Calculated properties

## CaF₂ [Fm-3m], -0.75% uniaxial strain parallel to [110]
PET-OMat-S (machine-learned potential) results
volume: 14 Å³/atom
experimental value: unstrained CaF2 (Fm-3m): volume = 13.50 Å³/atom (100 K, diffraction)

## FeB [Cmcm]
MACE-MPA-0 (machine-learned potential) results
lowest optical phonon at the zone centre (negative if imaginary): 221.8 cm⁻¹

## Cu₂MnSiS₄ [Pmn2₁]
SevenNet-l3i5 (machine-learned potential) results
volume: 19 Å³/atom

## D019 GaFe₃ [P6₃/mmc], -0.8% uniaxial strain parallel to [0001]
r2SCAN results
net magnetic moment: 1.8 μB/atom

## LuSc2Sn3O6 [C2/m]
rVV10 results
calculated band gap: 0.0 eV

## PbLiNO [R3m]
r2SCANh results
calculated smallest direct gap: 0.664 eV

## thortveitite-type Y₂Si₂O₇
r2SCAN+D3(BJ)-ATM results
static dielectric constant: 9

## Ni₂AgRu₃ [P3m1]
PBEsol results
calculated band gap: 0.0 eV

## Zn₄AuPt₃ [P4/mmm]
HSE06 results
density of states within about 0.2 eV of the Fermi level: 0.208 states/eV per atom

## PdCa₂Se [R-3m]
LDA results
remark: doubtful: it includes the strain energy of another functional's geometry
formation energy: -1.2 eV/atom

## CuZrSi₂ [P4/nmm], using the ZrCuGe₂ cell parameters
HSE06 results
density of states within about 0.2 eV of the Fermi level: 0.341 states/eV per atom

## Sc₂SrO₄ [Ama2]
MS1 results
formation energy: -3.3 eV/atom

## LaIrRh [Imma]
BLYP results
density of states within about 0.2 eV of the Fermi level: 0.532 states/eV per atom

## In₄CuNi [I422]
PET-OMat-S (machine-learned potential) results
bulk modulus: 71 GPa

## GaCoGe [F-43m]
HSE06 results
elastic constant C44: 47.95 GPa
Poisson's ratio (Hill average): 0.360
longitudinal speed of sound in a polycrystal: 5.126 km/s
transverse speed of sound in a polycrystal: 2.397 km/s
elastic Debye temperature: 330.1 K

## Sc2InAlN4 [P2/m]
LDA results
volume: 11 Å³/atom

## AgHg2InS4 [Cm]
PBEsol results
formation energy: -0.3 eV/atom

## Al₄Rh₂Cu [Cmmm]
PET-OMat-S (machine-learned potential) results
formation energy: -0.7 eV/atom

## SnCdAg [I4mm]
PET-MAD-S 1.6 (machine-learned potential) results
formation energy: 0.1 eV/atom

## AuSbSe₂ [R-3m]
HSE06 results
calculated smallest direct gap: 1.945 eV

## CaSrI₄ [P2/m]
r2SCAN+D3(BJ) results
volume: 43 Å³/atom

## Cs2NaAuO [P4/mmm]
PBEsol+D3 results
mean electron effective mass: 0.24 m_e

## SnMg₃Se₄ [P4/mmm]
PBEsol results
formation energy: -1.0 eV/atom

## Sn₂SiC [P3m1]
PBEsol results
density of states within about 0.2 eV of the Fermi level: 0.199 states/eV per atom

## ReW₂TaP₄ [P-6m2]
PBEsol+SOC results
remark: doubtful: it includes the strain energy of another functional's geometry
formation energy: -0.5 eV/atom

## fluorite-type Al₂Pt [Fm-3m]
SCAN results
formation energy: -1.2 eV/atom
experimental value: formation enthalpy = -252 kJ/mol (quoted from the de Boer and Pretorius compilations)

## AuKCl₂ [R-3m]
r2SCAN results
mean electron effective mass: 0.70 m_e

## AlCsSe₃ [Cc], -0.8% equibiaxial strain in (001)
HSE06 results
lattice constant b: 13.24 Å
density: 3.805 g/cm³
mean distance to the nearest neighbour: 2.639 Å

## PbSn [P4/mmm]
PET-OMAD-S (machine-learned potential) results
volume: 28 Å³/atom

## MgIr₃V₂ [P4/mmm]
TM results
volume: 14 Å³/atom

## Cu₂BeGeS₄ [I-42m]
SOGGA results
volume: 17 Å³/atom

## AlNaMg₂Te₄ [I-42m]
PET-OMAD-S (machine-learned potential) results
bulk modulus: 31 GPa